monoclinic Cu$_{3}$In$_{2}$AlO$_{6}$ (C2/m, no. 12) by MACE-MPA-0 (machine-learned potential) (remark: without LO-TO splitting) -> ω$_{max}$(Γ) 637 1/cm
Sb2Se2Te (R3m) by PBE+D3(BJ) -> atomic volume 27.8 A^3/atom; vs experiment: volume = 28.79 Å³/atom (diffraction)
orthorhombic silica (Ima2, no. 46), neutral vacancy on the O sublattice (V$_{\mathrm{O}}$) (site 3 of 3), supercell size: 36 atoms by HSE06@PBE -> computed widest band gap in the vicinity of the Fermi level 6.588 eV, computed highest occupied to lowest unoccupied eigenvalue gap 6.588 eV; vs experiment: undoped SiO2 (amorphous): band gap = 8.9 eV (approximate)
(1 1 0)-oriented B2 WMo surface (Pm$\bar{3}$m, no. 221), 17.8 Å thick layer by DFT-LDA -> density of states within about 0.2 eV of the Fermi energy 0.625 states/eV per atom
orthorhombic lithium orthotantalate (Pmn2$_{1}$, no. 31), neutral vacancy on the Ta sublattice (V$_{\mathrm{Ta}}$), 32-atom host supercell, chemical potentials taken from the elemental phases by DFT (PBEsol) -> E$_{form}$ 13.78 eV
hexagonal RhCo (P$\bar{6}$m2, no. 187), neutral Rh antisite on the Co site (Rh$_{\mathrm{Co}}$), (0001)-oriented, in-plane biaxial strain of +2%, supercell size 36 atoms by DFT (PBEsol) -> density of states within about 0.4 eV of the Fermi energy 1.272 states/eV per atom, spin polarisation near the Fermi level -5.09 %, total spin magnetic moment of the cell 40.83 μ_B, max. atomic spin moment m$_{s}$ 1.946 μ_B
trigonal CdZnO$_{2}$ (P3m1, no. 156), N substitutional on O (N$_{\mathrm{O}}$) (next to 1 Cd and 3 Zn), 25% N-doped by rSCAN (remark: doubtful) -> total spin magnetic moment of the cell 0.987 μ_B, max. atomic spin moment m$_{s}$ 0.675 μ_B
Ba2TiNbS6 (P-3m1), (10-10) surface, 5.8 Å film by DFT-LDA -> work function 3.92 eV
2H-SnS2 (P-3m1), sheet, 1 layer by DFT-LDA -> orientationally averaged effective hole mass (harmonic average) 0.428 m₀
(0 0 1)-oriented rock-salt lead selenide surface, 9.3 Å thick layer by r2SCAN meta-GGA -> computed direct gap E$_{g}$,dir 1.075 eV; vs experiment: bulk PbSe (rocksalt, Fm-3m): smallest direct gap = 0.29 eV (300 K)
(1 1 0)-oriented NaCl-type lithium hydride surface, 14.2 Å thick layer by DFT (PBE) -> z$_{max}$ − z$_{min}$ of the slab's atomic positions 12.67 angstrom, closest atom–atom distance 1.877 angstrom
cadmium oxide, (10$\bar{1}$0) thin film, ~12 Å thick, outermost Cd replaced by Ni by vdW-DF-C09 -> net magnetic moment μ 0.24 μ_B/atom
HfMoN2 (P3m1) by DFT (PBEsol) -> density of states within about 0.4 eV of the Fermi energy 0.542 states/eV per atom
monoclinic ScInN$_{2}$ (P2/m, no. 10), O substitutional on N (O$_{\mathrm{N}}$) (site 3 of 4), 1 of 12 replaced by DFT-LDA -> computed widest band gap in the vicinity of the Fermi level 1.151 eV, computed highest occupied to lowest unoccupied eigenvalue gap 0.000 eV
tetragonal MgCdGe$_{2}$P$_{4}$ (I$\bar{4}$, no. 82) by DFT (PBE) -> orientationally averaged effective hole mass (harmonic average) 0.234 m₀, energy of mixing ΔE$_{mix}$ (reference states: MgGeP$_{2}$ and CdGeP$_{2}$, both in space group I$\bar{4}$2d) -1.865 meV/atom
SnSiO4 (P-421m), (100) surface, 9.1 Å film by LAK -> electron affinity (EA) 4.94 eV